DFT results

r²SCAN+SOC run on Zr2Te in C2/m, Zr_Te^× (site 2 of 2), 36-atom supercell, Zr-rich conditions (remark: doubtful: it includes the strain energy of another functional's geometry) finished: ΔEf = 1.69 eV
DFT-r2SCAN run on CaCuAl in I4/mmm, (100) surface, 4.3 Å film (remark: doubtful: it includes the strain energy of another functional's geometry) finished: specific surface energy = 1.01 J m-2
optB88-vdW run on ordered Cs0.5Li0.5Cl in P4/nmm, Se_Cl (6-fold site), 1-in-16 replacement finished: total spin magnetic moment of the cell = 1.003 μB, largest single-site spin moment (m_max) = 0.495 μB
DFT-PBEsol run on CrAg7 in Fm-3m, Ag_Cr^×, 32-atom supercell, Cr-rich conditions finished: ΔEf = -1.50 eV
DFT-HSE06 run on Ni5SbGe2S8 in P1, near pair finished: DOS near EF (about ±0.4 eV) = 0.427 states/eV per atom
DFT-r2SCAN run on WIr2Al in P4/mmm, (110) surface, 4.0 Å thick film finished: vacuum work function = 4.88 eV
BEEF-vdW run on Ga5AlN3Sb3 in Cm, Al_Sb^× (site 2 of 2), 36-atom supercell, referenced to the pure elements (remark: doubtful: it includes the strain energy of another functional's geometry) finished: ΔEf = 1.30 eV
rVV10 run on PdZrAs2 in P4/nmm, (100) surface, 9.7 Å thick film finished: DOS near EF (about ±0.2 eV) = 0.598 states/eV per atom
rVV10 run on Zr2TiSnTe8 in P2/m, Se_Te (next to 1 Sn, 1 Ti and 1 Zr), 1-in-16 replacement finished: ΔE_sub = -0.56 eV
r²SCAN+SOC run on Nb3Rh in Fm-3m, V_Rh^×, 32-atom supercell, Nb-rich conditions (remark: doubtful: it includes the strain energy of another functional's geometry) finished: ΔEf = 2.74 eV
DFT-r2SCAN run on Li2Si3GeAs6 in P1 finished: Debye characteristic temperature from elastic data = 327.9 K
PET-MAD-S 1.6 (machine-learned potential) run on BaIrIn2 in R3m finished: ΔEf = -0.41 eV per atom
r²SCAN+D3(BJ) run on Ga2Te5 in C2/m finished: ΔEf = -0.28 eV per atom
DFT-r2SCAN run on CaCu3 in R-3m finished: theoretical E_gap = 0.00 eV
DFT-HSE06 run on CaPt3PdB in P6/mmm, In_Pd, 1-in-6 replacement finished: DOS near EF (about ±0.4 eV) = 0.271 states/eV per atom
DFT-r2SCAN run on Ag2Al2SSe3 in C2 finished: avg. distance from Al to its 4 NNs = 2.360 Å
r²SCAN+SOC run on Zr2TaMoC4 in P1, Sc_Ta, 1-in-4 replacement (remark: doubtful: it includes the strain energy of another functional's geometry) finished: ΔE_sub = -0.50 eV
DFT (LDA) run on Mg2Cd2Se3Te in C2, Cl substituting for Se (site 2 of 2), 1 in 12 (remark: doubtful: it includes the strain energy of another functional's geometry) finished: ΔE_sub = 0.39 eV
DFT-r2SCAN run on Ti4CuZn, (110) film, about 10 Å thick, with Ag for the outermost Cu finished: net spin moment = 0.36 Bohr magnetons per atom
DFT-r2SCAN run on ordered W0.75Mo0.25O2 in Cm, V_W^× (site 3 of 3), 36-atom supercell, referenced to the pure elements finished: ΔEf = 0.47 eV
DFT-PBEsol run on SnGeSi2O8 in P2/m finished: theoretical largest spacing between adjacent energy levels near the Fermi level = 2.458 eV, theoretical energy gap between occupied and unoccupied states = 2.458 eV
DFT-HSE06 run on LaAlO3 in Imma finished: V/N = 10.8 A^3/atom [experiment: LaAlO3 (Pm-3m): volume 11.08 Å³/atom (diffraction)]
rVV10 run on RhTeCl in C2/m, two-dimensional (2D) nanosheet, 1-layer-thick film (remark: doubtful) finished: reciprocal of the direction-averaged inverse hole effective mass = 5.523 m_0
HISS+SOC run on La2AlSi in Amm2, (010) surface, 9.0 Å film finished: theoretical E_gap = 0.00 eV